Calculated properties

## OZr3 (P6_322, #182), (10-10) biaxial strain, ε = +1.5%
PBEsol results
volume: 17.7 Å³ per atom
lab value: unstrained OZr3 (R-3c): volume = 17.83 Å³/atom (diffraction)

## magnesium silicon nitride (MgSiN2) (P-6m2, #187)
SevenNet-0 (machine-learned potential) results
volume: 10.3 Å³ per atom

## AsTe (Fm-3m), +1% biaxial strain in the (001) plane
rev-vdW-DF2 results
volume: 27.2 Å³ per atom

## NbO4Ti (I-4m2, #119), P = 7.5 GPa
MACE-MPA-0 (machine-learned potential) results
volume: 11.9 Å³ per atom

## NbO6Pb2Sb (Pmm2, #25)
r2SCAN results
volume: 16.2 Å³ per atom

## monoclinic indium germanate
r2SCAN results
volume: 13.0 Å³ per atom
lab value: volume = 12.73 Å³/atom (300 K, diffraction)

## BaPbHfZrO6 (Pmmm)
PBEsol results
volume: 14.3 Å³ per atom

## IrLi (P-6m2, #187)
CHGNet 0.3.0 (machine-learned potential) results
volume: 13.6 Å³ per atom
lab value: volume = 13.36 Å³/atom (diffraction)

## ordered W0.5Mo0.5S1.75Se0.25 (P3m1, #156), (0001) biaxial strain, ε = +2%
PBE+D3(BJ) results
volume: 18.2 Å³ per atom

## bromine trifluoride (BrF3) (Cmc2_1, #36), (001) biaxial strain, ε = +1%
MACE-MPA-0+D3(BJ) (machine-learned potential) results
volume: 17.9 Å³ per atom
lab value: unstrained BrF3 (Cmc21): volume = 16.07 Å³/atom (diffraction)

## Li2O6TeZr (R3, #146)
SevenNet-0 (machine-learned potential) results
volume: 11.2 Å³ per atom
lab value: volume = 10.69 Å³/atom (diffraction)

## F6Hg2Sn (P-31m, #162)
PBE results
volume: 17.7 Å³ per atom

## ordered In0.5Ga0.25Al0.25Sb (P3m1, #156)
PBE results
volume: 33.2 Å³ per atom

## defect chalcopyrite mercury thiogallate
MACE-MPA-0 (machine-learned potential) results
volume: 23.9 Å³ per atom
lab value: volume = 22.21 Å³/atom (diffraction)

## C2Pd3Ru3Sc2 (P-4m2, #115)
PBE results
volume: 14.1 Å³ per atom

## Al2LaO6Y (R32, #155), +1.2% uniaxial deformation along [11-20]
PBEsol results
volume: 10.5 Å³ per atom

## cubic lead titanate, P = 5 GPa
PBEsol results
volume: 11.7 Å³ per atom
lab value: PbTiO3 (P4mm) at ambient pressure: volume = 12.63 Å³/atom (diffraction)

## CrGeLiO4 (Pnma, #62)
PBE+U results
volume: 10.6 Å³ per atom

## La2MgO6Ti (P2_1/c, #14), (001) biaxial strain, ε = +3%
PBE results
volume: 13.0 Å³ per atom
lab value: unstrained La2MgO6Ti (P21/c): volume = 12.10 Å³/atom (diffraction)

## Se6SnTe2W3 (P-6m2, #187)
rev-vdW-DF2 results
volume: 23.0 Å³ per atom

## chalcopyrite copper gallium diselenide (I-42d, #122), P = 4 GPa
WC results
volume: 20.7 Å³ per atom
lab value: CuGaSe2 (I-42d) at ambient pressure: volume = 21.76 Å³/atom (293 K, diffraction)

## scandium nitride (ScN) (P-6m2, #187)
MACE-MPA-0 (machine-learned potential) results
volume: 12.1 Å³ per atom
lab value: ScN (Fm-3m): volume = 10.94 Å³/atom (diffraction)

## molybdenum phosphide (MoP) (P-6m2, #187)
BLYP results
volume: 15.4 Å³ per atom
lab value: volume = 14.35 Å³/atom (diffraction)

## NbSi8Ta2Ti (C222, #21), (010) biaxial strain, ε = -2.4%
PET-OMat-S (machine-learned potential) results
volume: 14.1 Å³ per atom

## Sr2PVO6 (I4/mmm)
PBE+U results
volume: 11.0 Å³ per atom

## GaBSb2 (R3m)
PBE results
volume: 23.9 Å³ per atom

## Hf3TiN4 (Pm-3m)
SevenNet-0 (machine-learned potential) results
volume: 11.3 Å³ per atom

## corundum-type gallium oxide, -1.5% uniaxial deformation along [1-100]
LDA results
volume: 9.5 Å³ per atom
lab value: unstrained Ga2O3 (C2/m): volume = 10.44 Å³/atom (273 K, diffraction)

## rock-salt MgS (Fm-3m)
PET-MAD-S 1.6 (machine-learned potential) results
volume: 17.7 Å³ per atom
lab value: volume = 17.61 Å³/atom (diffraction)

## 15R-silicon carbide, (0001) biaxial strain, ε = +1%
r2SCAN results
volume: 10.5 Å³ per atom
lab value: unstrained SiC (P3m1): volume = 10.35 Å³/atom (diffraction)

## ordered Cd0.5Zn0.5S (P-4m2, #115), (001) biaxial strain, ε = +0.75%
MACE-MPA-0 (machine-learned potential) results
volume: 23.2 Å³ per atom

## alpha-cesium lead iodide (Pm-3m, #221)
PBE+D3(BJ) results
volume: 50.9 Å³ per atom
lab value: CsPbI3 (Pnma): volume = 47.46 Å³/atom (295 K, diffraction)